compound  space group  system  lab value  functional  remark  result
Ga$_3$Al$_3$Sb$_5$P  P3m1, no. 156  -  -  GGA-PBE  -  mass density 4.499 g cm⁻³; avg. NN distance r$_{NN}$ 2.613 Å; cell parameter a 4.313 Å; c-axis length 21.30 Å; average Sb-site bond length (4 nearest neighbors) 2.673 Å
TaWSe4  P-6m2  -  -  MACE-MPA-0 (machine-learned potential)  doubtful: it includes the strain energy of another functional's geometry  enthalpy of formation -0.7 eV/atom
In$_2$Ga$_3$AsN$_4$  P1, no. 1  ε_[001] = +1.6%, uniaxial  -  GFN1-xTB (tight binding)  -  atomic volume 16 Å³/atom
Pb2ScNbO6  Amm2  -  Pb2ScNbO6 (alloy, Pm-3m): band gap = 3.2 eV (optical absorption edge)  GGA-PBEsol  -  theoretical electronic band gap 2.7 eV
TaTiO$_4$  Pmmm, no. 47  -  -  r²SCAN  -  DOS within ~0.4 eV of E$_F$ 0.410 states/eV per atom; spin polarization near the Fermi level 46.89 %; maximum atom-resolved spin moment 0.524 Bohr magnetons
Mn$_3$CoCu$_2$Al$_6$  P4/mmm, no. 123  pressurized to 20 GPa  -  LDA  -  magnetic moment per atom 0.4 μ_B/atom
Ga$_5$AlAs$_6$  P3m1, no. 156  ε_[1-100] = -0.8%, uniaxial  -  GGA-PBE  -  CBM effective mass 0.02 m_0
GdCo5  P6/mmm  -4.5% uniaxial strain along [0001]  unstrained GdCo5 (P6/mmm): saturation moment per atom = 0.2667 μB (low-temperature magnetization)  LAK  -  magnetic moment per atom 2.6 μ_B/atom
cubic ordered Ba0.5Sr0.5HfO3  Fm-3m, #225  -  -  r²SCAN  doubtful: the cell's symmetry or starting geometry may have kept it from a lower structure  CBM effective mass 0.49 m_0
Li$_2$AuAs  Fm-3m, no. 225  -  -  HSE06+D3(BJ)  -  theoretical electronic band gap 0.0 eV
LuFeCrO$_4$  R3m, no. 160  ε_[0001] = +3.6%, uniaxial  -  GGA-PBE  -  theoretical electronic band gap 0.0 eV
K$_2$FeO$_3$  Cmcm, no. 63  -  -  GGA-PBEsol  -  enthalpy of formation -1.5 eV/atom
CuGaW$_2$O$_8$  P2, no. 3  -1.5% isotropic strain within the (001) plane  -  GGA-PBEsol  -  theoretical electronic band gap 0.6 eV
CdBiSe2Cl  -  sheet  -  WC  -  CBM effective mass 0.17 m_0
BaLiTeF  P4/nmm, no. 129  -2.4% (110) biaxial strain, out-of-plane dimension fixed  -  r²SCAN  -  ΔE vs. the undeformed cell 8.941 meV atom⁻¹; average of the two in-plane principal stresses (tension taken as positive) -2.324 GPa
RbKLa$_2$S$_4$  C2/m, no. 12  -  -  GGA-PBE  -  average S-site bond length (6 nearest neighbors) 3.134 Å
wurtzite CdSe  P6$_3$mc, no. 186  +1.5% (0001) biaxial strain, out-of-plane dimension fixed  unstrained CdSe (hexagonal, P63mc): band gap = 1.74 eV  vdW-DF-C09  -  theoretical electronic band gap 0.6 eV
L12 ScGa$_3$  -  -  volume = 17.17 Å³/atom (diffraction)  MACE-MPA-0 (machine-learned potential)  -  atomic volume 18 Å³/atom
GeSi5N8  F-43m  -  -  r²SCAN  doubtful: it includes the strain energy of another functional's geometry  enthalpy of formation -0.9 eV/atom
Ba7CaZr8O24  Pm-3m  -  -  rigid-ion Morse (force field)  -  G$_H$ 102.0 GPa; aggregate Young's modulus Y (VRH) 257.7 GPa; single-crystal elastic constant C11 378.2 GPa; single-crystal elastic constant C12 82.44 GPa; single-crystal elastic constant C44 79.28 GPa
Sr$_2$TiSnO$_6$  P4mm, no. 99  +2.25% isotropic strain within the (001) plane  -  GGA-PBE  doubtful  reciprocal of the direction-averaged inverse hole effective mass 1.125 m_0
Pb$_3$ZrSn$_2$O$_9$  Cm, no. 8  fixed Pb$_3$ZrTi$_2$O$_9$ cell  -  GGA-PBEsol  -  min. optical phonon freq. at Γ (imag. as negative) -67.85 cm⁻¹
HfW$_2$TiO$_8$  Pmmm, no. 47  -2.4% isotropic strain within the (010) plane  -  PET-OMat-S (machine-learned potential)  doubtful: it relaxed to a cell whose proportions differ from the given one's by over 8%  ΔE vs. the undeformed cell 25.63 meV atom⁻¹; average of the two in-plane principal stresses (tension taken as positive) -14.96 GPa
HfPtSi4  Amm2  -  -  r²SCAN  -  DOS within ~0.2 eV of E$_F$ 0.433 states/eV per atom